Calculations on CsAuSe in Cmcm (+3.6% uniaxial strain along [100]) with GGA-PBE yield a lattice constant a of 7.622 Å, a lattice constant b of 8.741 Å, a lattice constant c of 7.330 Å, a density of 5.561 g/cm³, a mean distance to the nearest neighbour of 2.853 Å and a shortest distance from Se to its first shell of neighbours of 2.452 Å. In experiments on CsAuSe (Cmcm), a = 7.165, b = 8.625, c = 6.862 Å (diffraction, on the paper's own axes). Calculations on AlInCu2O4 in P-3m1, no. 164 (under an applied pressure of 1.5 GPa) with GGA-PBE yield a lattice constant a of 3.095 Å, a lattice constant c of 11.65 Å, a density of 5.718 g/cm³, a mean distance to the nearest neighbour of 1.915 Å, a shortest distance from O to its first shell of neighbours of 1.858 Å and a longest distance from O to its first shell of neighbours of 2.004 Å. Calculations on IrCoNi2Si4 in Pm (+1.2% biaxial strain in the (001) plane) with GGA-PBEsol yield a lattice constant a of 5.310 Å, a lattice constant b of 3.283 Å, a lattice constant c of 5.744 Å, a density of 7.975 g/cm³, a mean distance to the nearest neighbour of 2.299 Å and a shortest distance from Co to its first shell of neighbours of 2.302 Å. With GGA-PBEsol, we obtain for CoF2 in P4_2/mnm, no. 136 ((001) plane strained biaxially by -1.5%) a lattice constant a of 4.583 Å, a lattice constant c of 3.214 Å, a density of 4.770 g/cm³, a mean distance to the nearest neighbour of 1.972 Å, a shortest distance from F to its first shell of neighbours of 1.972 Å and a longest distance from F to its first shell of neighbours of 2.047 Å. As measured, unstrained CoF2 (P42/mnm) has a density of 4.46 g/cm³ (298 K). As measured, unstrained CoF2 (rutile type, P42/mnm) has a = 4.699, c = 3.196 Å. With GGA-PBE, we obtain for hexagonal LaCl3 in P6_3/m, no. 176 ((0001) plane strained biaxially by -1.6%) a lattice constant a of 7.471 Å, a lattice constant c of 4.434 Å, a density of 3.800 g/cm³, a mean distance to the nearest neighbour of 2.945 Å, a shortest distance from Cl to its first shell of neighbours of 2.945 Å and a longest distance from Cl to its first shell of neighbours of 3.448 Å. Experimentally, unstrained LaCl3 (P63/m) has a = 7.483, c = 4.375 Å and a density of 3842 kg/m³ (298 K). Calculations on Se in C2/m, no. 12 with r²SCAN yield a lattice constant a of 6.942 Å, a lattice constant b of 3.813 Å, a lattice constant c of 5.201 Å, a density of 5.721 g/cm³, a mean distance to the nearest neighbour of 2.641 Å and a β of the conventional cell of 92.55 °. Experiment gives Se (hexagonal-rhombohedral, P3121) a density of 4.792 g/cm³ (293 K). Calculations on Zn2Ca in Imma, no. 74 with GGA-PBEsol yield a lattice constant a of 4.508 Å, a lattice constant b of 7.237 Å, a lattice constant c of 7.393 Å, a density of 4.704 g/cm³, a mean distance to the nearest neighbour of 2.751 Å and a shortest distance from Ca to its first shell of neighbours of 3.075 Å. Experimentally, Zn2Ca (Imma) has a = 4.591, b = 7.337, c = 7.667 Å (on the paper's own axes). With PBE+D3(BJ), we obtain for ordered MoSe0.25S1.75 in Cm, no. 8 a lattice constant a of 24.95 Å, a lattice constant b of 3.164 Å, a lattice constant c of 5.477 Å, a density of 5.410 g/cm³, a mean distance to the nearest neighbour of 2.408 Å and a β of the conventional cell of 102.7 °. Calculations on GeSi2 in P-3m1 (-1% biaxial strain in the (0001) plane) with GGA-PBEsol yield a lattice constant a of 3.856 Å, a lattice constant c of 9.563 Å, a density of 3.474 g/cm³, a mean distance to the nearest neighbour of 2.357 Å, a shortest distance from Si to its first shell of neighbours of 2.349 Å and a longest distance from Si to its first shell of neighbours of 2.372 Å. Calculations on Fe4CrW in P-3m1, no. 164 with GGA-PBE yield a lattice constant a of 4.615 Å and a lattice constant c of 7.600 Å. Calculations on RbN3 in P4/mmm, no. 123 with GGA-PBEsol yield a lattice constant a of 3.723 Å, a lattice constant c of 5.537 Å, a density of 2.759 g/cm³ and a mean distance to the nearest neighbour of 1.657 Å. In experiments on RbN3 (tetragonal, I4/mcm), the density is 2.79 g/cm³ (298 K). Calculations on CdIr4 in R-3m, no. 166 ((0001) plane strained biaxially by -1.5%) with r²SCAN yield a lattice constant a of 2.723 Å, a lattice constant c of 34.56 Å, a density of 19.78 g/cm³, a mean distance to the nearest neighbour of 2.703 Å, a shortest distance from Cd to its first shell of neighbours of 2.723 Å and a longest distance from Cd to its first shell of neighbours of 2.915 Å.